Computed values

crystal & space group & system & experiment & theory & remark & result \\
\hline
rhombohedral LiSc$_2$Po$_2$Te$_2$ & R$\bar{3}$m & (0001)-oriented surface & - & r²SCAN+rVV10 & - & WF 6.05 eV \\
rhombohedral LaAgO$_2$ (lanthanum silver oxide) & R$\bar{3}$m & - & - & r2SCAN meta-GGA & - & mean specific surface energy of the Wulff polyhedron 0.61 J m⁻²; surface area fraction of the dominant form on the equilibrium crystal shape 85 %; flatness of the equilibrium crystal habit 1; elongation ratio of the Wulff shape 1.51; sphericity Ψ of the equilibrium particle shape 0.83; energy of formation of a 5 nm nanocrystal -2.261 eV per atom \\
tetragonal Cs$_2$SrTa$_2$O$_7$ (cesium strontium tantalum oxide) & I4/mmm & - & - & HSE06 hybrid DFT & - & calculated smallest valence-to-conduction band separation at the same k-point 4.18 eV \\
hexagonal CsHf$_3$Bi$_2$Sb$_3$ (cesium hafnium bismuth antimonide) & P6$_3$/mmc & - & - & r²SCAN+rVV10 & - & magnetization M 0.00 Bohr magnetons per atom \\
rhombohedral ordered Cs$_{0.5}$Li$_{0.5}$ZrS$_2$ & R$\bar{3}$m & (0001)-oriented surface & - & DFT (PBE) & - & WF 2.01 eV \\
trigonal Sr$_9$Sb$_2$Se$_6$ & P$\bar{3}$1m & - & - & r²SCAN+rVV10 & - & volume per atom 34.6 Å3/atom \\
cubic Sr$_2$TiSiO$_6$ & Fm$\bar{3}$m & - & - & r²SCAN+rVV10 & - & formation enthalpy -3.36 eV per atom \\
beta-silver metavanadate & Cm & - & AgVO3 (C2/c): volume = 14.08 Å³/atom (diffraction) & r²SCAN+rVV10 & - & volume per atom 12.2 Å3/atom \\
rhombohedral SrCa$_2$YNi$_8$ intermetallic & R3m & - & - & r2SCAN meta-GGA & - & calculated density 6.52 g cm⁻³; energy relative to the most stable decomposition products 72 meV atom⁻¹; crystal binding energy relative to isolated atoms 4.07 eV per atom; D(E$_F$) 0.96 per eV per atom \\
Li2Al2CO2 & R-3m & - & - & r2SCAN meta-GGA & - & mean specific surface energy of the Wulff polyhedron 0.79 J m⁻²; surface area fraction of the dominant form on the equilibrium crystal shape 53 %; flatness of the equilibrium crystal habit 1.65; elongation ratio of the Wulff shape 1; sphericity Ψ of the equilibrium particle shape 0.81; energy of formation of a 5 nm nanocrystal -1.633 eV per atom \\
BaMg2Sb2 & Pnma & - & - & HSE06 hybrid DFT & - & calculated smallest valence-to-conduction band separation at the same k-point 1.30 eV \\
orthorhombic rhodium sesquioxide & Pbcn & - & - & HSE06 hybrid DFT & - & bulk modulus K at the HSE06 level 271 GPa; G$_{HSE06}$ 141 GPa; Young's modulus E from the HSE06 hybrid functional 361 GPa \\
Al recoil in AlAs under −0.3% strain & - & - & - & PBEsol with the dimer method & - & barrier to recombination 0.555 eV \\
trigonal ordered Sr$_{0.5}$Ca$_{0.5}$Be$_2$As$_2$ & P$\bar{3}$m1 & - & - & HSE06 hybrid DFT & - & calculated energy gap 1.09 eV \\
BaBePH & P3m1 & (11-20) surface & - & r²SCAN+rVV10 & - & ionization energy 3.81 eV \\
Rh2Ir2Pd & I4/mmm & - & - & r2SCAN meta-GGA & - & formation enthalpy 0.02 eV per atom \\
CuGaO2, doped with 10^18.5 cm⁻³ Ca, grown at 900 °C with anion share 1 and copper share 1 & - & - & - & VASP (PBEsol with hybrid band edges) & - & log10 of the compensating charge concentration in cm⁻³ 19.77 \\
ThNI & P4/nmm & - & - & HSE06 hybrid DFT & - & calculated smallest valence-to-conduction band separation at the same k-point 3.68 eV \\
AlSb with an AlAs content of 40% and beryllium doping of 10^19 cm⁻³, for a growth temperature of 800 °C and an anion share of 0.5 & - & - & - & VASP (PBEsol with hybrid band edges) & - & log10 of the hole concentration in cm⁻³ 19.00; log₁₀(solubility/cm⁻³) 18.91; thermodynamic supersaturation 0.0395 eV \\
HfO2: polar orthorhombic HfO2 with 3 Si and 1 H added, and 3 Hf removed, in charge state −1, structure bd13cf & - & - & - & r2SCAN meta-GGA & - & energy difference ΔE with respect to the starting configuration -2.24 eV \\
Rb2HfTeO6 & Fm-3m & - & - & r2SCAN meta-GGA & - & calculated density 7.15 g cm⁻³; energy relative to the most stable decomposition products 14 meV atom⁻¹; crystal binding energy relative to isolated atoms 4.91 eV per atom \\
alpha-ThNi$_2$P$_2$ & - & - & - & r2SCAN meta-GGA & - & magnetization M 0.00 Bohr magnetons per atom \\
SmPdAl & P-62m & - & - & r2SCAN meta-GGA & - & volume per atom 20.5 Å3/atom \\
cubic Ba$_2$Ru intermetallic & Fm$\bar{3}$m & (311)-oriented surface & - & r²SCAN+rVV10 & perhaps lowered by a distortion & surface energy 0.57 J m⁻² \\
tetragonal Ir$_2$B$_2$O & I4/mmm & - & - & DFT (PBE) & - & magnetization M 0.00 Bohr magnetons per atom \\
tetragonal tantalum borate & I4$_1$/amd & (101)-oriented surface & - & r2SCAN meta-GGA & - & ionization energy 7.48 eV \\
structure with chemical formula CF$_2$BrI & - & - & - & VASP (PBE-MBD) & - & lattice energy of the crystal (U$_L$) 36.1 kJ/mol; molar volume 79.1 cm³/mol \\
CsBaAu4 & P6/mmm & (0001) surface & - & r2SCAN meta-GGA & - & WF 1.31 eV \\
H in Cu with 2 ppm Ca at 150 °C & - & - & - & VASP (PBEsol) & - & hopping barrier 0.410 eV; binding energy E$_b$ of the trap site 0.172 eV; apparent diffusivity (log10 of the value in m²/s) -11.21; log10 of the permeation coefficient in mol/(m·s·√Pa) -14.80 \\
KGaI2 & Cmcm & - & - & r²SCAN+rVV10 & - & volume per atom 37.6 Å3/atom \\
tetragonal Th$_3$Si$_2$ (thorium silicide) & P4/mbm & - & formation enthalpy = -279.6 kJ/mol (298 K) & DFT (PBE) & - & formation enthalpy -0.66 eV per atom \\
NbN on nitride planes Al·Al·Al·Al·Ga·Al·Ga·Al on GaN at +0% strain, In in channel plane 2 & - & - & - & our DFT code (LDA) & planes in order from the GaN & n$_s$ 10.2 10¹²/cm²; minimum buckling height of the nitride planes 0.54 Å; electron gas depth 3.54 Å \\